First-principles data

1. monoclinic MgBe$_3$Ge$_4$P$_8$ (space group C2, no. 5), -2.25% biaxial strain in the (001) plane: r2SCAN hole mass (harmonic mean over directions) 0.318 m_e, mean in-plane stress, positive in tension -4.472 GPa
2. PdS6Br2 (space group P-1), +1% uniaxial strain along [001]: LDA hole mass (harmonic mean over directions) 1.332 m_e
3. Y6WS12 (space group R-3), -1.6% biaxial strain in the (0001) plane: GLLB-SC hole mass (harmonic mean over directions) 0.664 m_e
4. tetragonal Pb$_4$SnSe$_2$Te$_3$ (space group I4mm, no. 107): r²SCAN+rVV10 (remark: doubtful: the gap is so narrow that the bands may be inverted) hole mass (harmonic mean over directions) 0.119 m_e
5. hexagonal N (space group P6$_3$/mmc, no. 194), +1% biaxial strain in the (0001) plane: rev-vdW-DF2 (remark: doubtful) hole mass (harmonic mean over directions) 3.327 m_e
6. monoclinic Li$_4$Sr$_4$As$_3$P (space group Pm, no. 6), at 1 GPa: mBJ hole mass (harmonic mean over directions) 0.425 m_e
7. CaZrSeO6 (space group P312), +0.8% biaxial strain in the (11-20) plane: r2SCAN (remark: doubtful) hole mass (harmonic mean over directions) 5.643 m_e
8. orthorhombic CS$_2$ (space group Pbcn, no. 60), at 1.5 GPa: rVV10 hole mass (harmonic mean over directions) 0.824 m_e
9. tetragonal PbHfO$_3$ (space group P4mm, no. 99): LDA hole mass (harmonic mean over directions) 0.519 m_e
10. rhombohedral BiFeO$_3$ (space group R3c, no. 161): PBEsol hole mass (harmonic mean over directions) 2.931 m_e, largest spin moment on one atom 3.521 μB; vs expt.: ordered moment = 3.9 μB (for Fe, give or take 0.2, including the spin that spreads onto neighbouring oxygen, at 5 K, by inelastic neutron scattering, on a single crystal)
11. rhombohedral InAl$_4$P$_4$Sb (space group R3m, no. 160), +3% biaxial strain in the (0001) plane: PBEsol hole mass (harmonic mean over directions) 0.270 m_e, energy relative to the unstrained cell 18.97 meV/atom, mean in-plane stress, positive in tension 4.239 GPa
12. BeCaO2 (space group I-42d): mBJ hole mass (harmonic mean over directions) 1.918 m_e
13. wurtzite LiBr (space group P63mc), at 3 GPa: r2SCAN hole mass (harmonic mean over directions) 1.021 m_e
14. InF (space group Fm-3m): PBEsol hole mass (harmonic mean over directions) 0.175 m_e
15. InAl3As2P2 (space group P3m1), -1.5% uniaxial strain along [11-20], other dimensions held: OFR2 hole mass (harmonic mean over directions) 0.349 m_e, energy relative to the unstrained cell 2.330 meV/atom, uniaxial stress, positive in tension -2.064 GPa
16. monoclinic C$_8$H$_{18}$N$_2$Te$_4$ (space group C2/m, no. 12): LDA hole mass (harmonic mean over directions) 1.203 m_e
17. Mg3CdZn3O7 (space group R3m): r2SCAN hole mass (harmonic mean over directions) 0.801 m_e
18. trigonal LaLiCdAs$_2$ (space group P3m1, no. 156): mTASK hole mass (harmonic mean over directions) 0.281 m_e
19. tetragonal Ca$_2$TiO$_4$ (space group P4$_1$22, no. 91), +0.5% uniaxial strain along [001]: r2SCAN (remark: doubtful) hole mass (harmonic mean over directions) 2.142 m_e
20. monoclinic Cd$_5$Be$_3$S$_7$Te (space group Cm, no. 8): r2SCAN hole mass (harmonic mean over directions) 0.571 m_e
21. monoclinic SrLuF$_5$ (space group C2/c, no. 15): BLYP hole mass (harmonic mean over directions) 3.040 m_e
22. demicheleite-(I) (BiSI) (space group Pnma): PBEsol+D3(BJ) hole mass (harmonic mean over directions) 0.934 m_e
23. tetragonal CIN (space group P4/nmm, no. 129): LDA hole mass (harmonic mean over directions) 1.481 m_e, elastic constant C11 5.74 GPa, elastic constant C12 7.15 GPa, elastic constant C13 5.22 GPa, elastic constant C33 157.7 GPa
24. BI3 (space group P63/m), at 4 GPa: LDA hole mass (harmonic mean over directions) 0.544 m_e
25. monoclinic Cd$_3$AsCl$_3$ (space group Pm, no. 6): PBEsol hole mass (harmonic mean over directions) 0.234 m_e, shear modulus (Hill average) 6.43 GPa, Young's modulus (Hill average) 17.05 GPa, Poisson's ratio (Hill average) 0.326, longitudinal speed of sound in a polycrystal 2.527 km/s
26. monoclinic Ba$_3$Sr$_2$PbO$_6$ (space group C2, no. 5): r2SCAN (remark: doubtful) hole mass (harmonic mean over directions) 1.128 m_e
27. monoclinic CCl$_3$F$_3$Ge (space group C2/m, no. 12): LDA hole mass (harmonic mean over directions) 2.190 m_e
28. monoclinic La$_2$YCu$_3$O$_6$ (space group C2/m, no. 12), -1.5% biaxial strain in the (001) plane: PBEsol (remark: doubtful) hole mass (harmonic mean over directions) 1.957 m_e
29. rhombohedral BaGa$_2$GeO$_6$ (space group R$\bar{3}$, no. 148): HSE06 (remark: doubtful) hole mass (harmonic mean over directions) 1.607 m_e
30. Mn4Si7 (space group P-4c2), +1.6% uniaxial strain along [001], other dimensions held: TM hole mass (harmonic mean over directions) 2.066 m_e, energy relative to the unstrained cell 3.445 meV/atom, uniaxial stress, positive in tension 6.172 GPa
31. orthorhombic ScNbO$_4$ (space group Cmmm, no. 65), +0.8% uniaxial strain along [100]: HLE16 hole mass (harmonic mean over directions) 2.789 m_e
32. Ba2Ca2As2O (space group I4/mmm): MS-PBEl hole mass (harmonic mean over directions) 0.298 m_e